NbTaHfN<sub>3</sub> (P3m1) by HSEsol → density of electronic states g(E) within roughly 0.4 eV on either side of the Fermi level 0.212 states/eV per atom
Zr<sub>6</sub>N<sub>6</sub>Te<sub>2</sub>S (P-31m) by mBEEF → density of electronic states g(E) within roughly 0.4 eV on either side of the Fermi level 0.043 states/eV per atom
Mo<sub>2</sub>TiSi<sub>2</sub>C<sub>5</sub> (P3m1), gallium replacing silicon (Ga<sub>Si</sub>) (site 1 of 2), 1/8 substitution by DFT (r2SCAN) → density of electronic states g(E) within roughly 0.4 eV on either side of the Fermi level 0.461 states/eV per atom
TaCo2Al (Fm-3m) by r2SCAN+rVV10 → density of electronic states g(E) within roughly 0.4 eV on either side of the Fermi level 0.208 states/eV per atom, near-E<sub>F</sub> spin polarization 97.52 %, highest spin moment of any atom 1.172 Bohr magnetons [measured: ordered moment 0.75 μB (for Co)]
Ga<sub>3</sub>NiRh<sub>2</sub>Hf<sub>3</sub> (P31m), neutral rhodium monovacancy (V<sub>Rh</sub>), cell size N<sub>atoms</sub> = 27 by r2SCAN+SOC → density of electronic states g(E) within roughly 0.4 eV on either side of the Fermi level 0.494 states/eV per atom
AlTi<sub>7</sub>O<sub>12</sub> (P1) by DFT (PBEsol) → density of electronic states g(E) within roughly 0.4 eV on either side of the Fermi level 0.567 states/eV per atom, near-E<sub>F</sub> spin polarization 15.64 %, highest spin moment of any atom 0.554 Bohr magnetons
Al<sub>2</sub>Cu<sub>2</sub>Co<sub>3</sub> (R3m), iridium replacing cobalt (Ir<sub>Co</sub>) (site 1 of 3), 16.7% Ir doping by optB88-vdW → density of electronic states g(E) within roughly 0.4 eV on either side of the Fermi level 0.887 states/eV per atom, near-E<sub>F</sub> spin polarization -38.11 %, total spin magnetic moment of the cell 6.819 Bohr magnetons, highest spin moment of any atom 1.667 Bohr magnetons
La2RuIr3 (P63/mmc), In substituting for Ir, 16.7% In by vdW-DF2 → density of electronic states g(E) within roughly 0.4 eV on either side of the Fermi level 0.800 states/eV per atom
CuIn4MnSe8 (R3m), neutral In vacancy (6-fold site), 28-atom cell by DFT (LDA) → density of electronic states g(E) within roughly 0.4 eV on either side of the Fermi level 0.430 states/eV per atom, near-E<sub>F</sub> spin polarization 16.78 %, total spin magnetic moment of the cell 5.586 Bohr magnetons, highest spin moment of any atom 3.190 Bohr magnetons
VMo<sub>3</sub>Se<sub>4</sub>Te<sub>4</sub> (P3m1) by rVV10 (remark: doubtful: the moment doesn't fit the electron count, so bands are partly filled on this k-mesh) → density of electronic states g(E) within roughly 0.4 eV on either side of the Fermi level 0.223 states/eV per atom, near-E<sub>F</sub> spin polarization -16.29 %, highest spin moment of any atom 0.865 Bohr magnetons
GaCo<sub>3</sub>Sc<sub>2</sub> (R-3m) by r2SCAN+rVV10 (remark: doubtful: a missing or small moment may come from starting with too little spin, or none) → density of electronic states g(E) within roughly 0.4 eV on either side of the Fermi level 1.208 states/eV per atom
CuAl2-type iron digermanide, gold replacing germanium (Au<sub>Ge</sub>), 1/16 substitution by DFT (r2SCAN) → density of electronic states g(E) within roughly 0.4 eV on either side of the Fermi level 0.430 states/eV per atom, near-E<sub>F</sub> spin polarization -12.05 %, highest spin moment of any atom 2.134 Bohr magnetons
WRhPt14 (P4/mmm) by DFT (r2SCAN) → density of electronic states g(E) within roughly 0.4 eV on either side of the Fermi level 1.151 states/eV per atom
Mn<sub>8</sub>Ge (I4/mmm) by DFT (PBEsol) → density of electronic states g(E) within roughly 0.4 eV on either side of the Fermi level 1.232 states/eV per atom
Sn<sub>4</sub>AgAuPd<sub>2</sub> (P-3m1) by BEEF-vdW → density of electronic states g(E) within roughly 0.4 eV on either side of the Fermi level 0.411 states/eV per atom
Y5Sn3 (P63/mcm), As substituting for Sn, 1 in 12 by DFT (PBEsol) → density of electronic states g(E) within roughly 0.4 eV on either side of the Fermi level 0.712 states/eV per atom
Sn<sub>3</sub>AgRh<sub>4</sub>Sr<sub>2</sub> (P-4m2) by rev-vdW-DF2 → density of electronic states g(E) within roughly 0.4 eV on either side of the Fermi level 0.506 states/eV per atom
Zr<sub>6</sub>HfSc (Amm2), neutral hafnium monovacancy (V<sub>Hf</sub>), cell size N<sub>atoms</sub> = 32 by DFT (PBEsol) → density of electronic states g(E) within roughly 0.4 eV on either side of the Fermi level 1.115 states/eV per atom
inverse Heusler GaFe<sub>2</sub>Cr by DFT (PBEsol) (remark: doubtful) → density of electronic states g(E) within roughly 0.4 eV on either side of the Fermi level 0.846 states/eV per atom, near-E<sub>F</sub> spin polarization -19.32 %, highest spin moment of any atom 2.317 Bohr magnetons
Ni<sub>3</sub>PtLa<sub>2</sub>As<sub>4</sub> (C222), cobalt replacing nickel (Co<sub>Ni</sub>) (5-fold site), 1/9 substitution by r2SCAN+rVV10 → density of electronic states g(E) within roughly 0.4 eV on either side of the Fermi level 0.478 states/eV per atom
GaCd<sub>3</sub> (Cmcm) by DFT (LDA) → density of electronic states g(E) within roughly 0.4 eV on either side of the Fermi level 0.343 states/eV per atom
Nb5Pt3O (P63/mcm), neutral O vacancy, 36-atom cell by DFT (PBEsol) → density of electronic states g(E) within roughly 0.4 eV on either side of the Fermi level 0.746 states/eV per atom
ε-Al<sub>8</sub>Fe<sub>5</sub>, palladium replacing aluminum (Pd<sub>Al</sub>) (12-fold site), 1/16 substitution by DFT (r2SCAN) → density of electronic states g(E) within roughly 0.4 eV on either side of the Fermi level 0.496 states/eV per atom, near-E<sub>F</sub> spin polarization -63.04 %, highest spin moment of any atom 2.459 Bohr magnetons
YAsTe (P4/nmm), neutral Te vacancy, 48-atom cell by DFT (PBEsol) → density of electronic states g(E) within roughly 0.4 eV on either side of the Fermi level 0.262 states/eV per atom
CaSrSi<sub>4</sub> (P-3m1), cadmium replacing calcium (Cd<sub>Ca</sub>), 1/4 substitution by DFT (r2SCAN) → density of electronic states g(E) within roughly 0.4 eV on either side of the Fermi level 0.201 states/eV per atom
Y2Cu2Te (P-6m2) by DFT (LDA) → density of electronic states g(E) within roughly 0.4 eV on either side of the Fermi level 0.611 states/eV per atom
SrAu2Al2 (P4/nmm) by DFT (PBEsol) → density of electronic states g(E) within roughly 0.4 eV on either side of the Fermi level 0.473 states/eV per atom
Zr<sub>8</sub>Ge<sub>2</sub>C<sub>3</sub>N<sub>3</sub> (P-3m1), neutral zirconium monovacancy (V<sub>Zr</sub>) (next to 6 N), cell size N<sub>atoms</sub> = 48 by r2SCAN+SOC → density of electronic states g(E) within roughly 0.4 eV on either side of the Fermi level 0.279 states/eV per atom
Sr3MgY3S8 (R-3m) by HSE12s → density of electronic states g(E) within roughly 0.4 eV on either side of the Fermi level 0.184 states/eV per atom
CaLa2In9 (P4/mmm), neutral In vacancy (site 3 of 4), 24-atom cell by DFT (PBEsol) → density of electronic states g(E) within roughly 0.4 eV on either side of the Fermi level 0.521 states/eV per atom
LaYPt2 (Amm2), Ca substituting for La, 1 in 6 by DFT (PBEsol) → density of electronic states g(E) within roughly 0.4 eV on either side of the Fermi level 0.634 states/eV per atom
Sc5Pd2As (Fmmm) by BEEF-vdW → density of electronic states g(E) within roughly 0.4 eV on either side of the Fermi level 0.992 states/eV per atom